First-principles data

At the HSE06@PBE level, rock salt silver chloride (Fm$\bar{3}$m) shows a calculated bandgap of 2.34 eV. In the lab, it shows a band gap of 3.0 eV.
At the HSEsol level, CoY$_{3}$C$_{4}$ (C2/m) shows a calculated bandgap of 0.00 eV.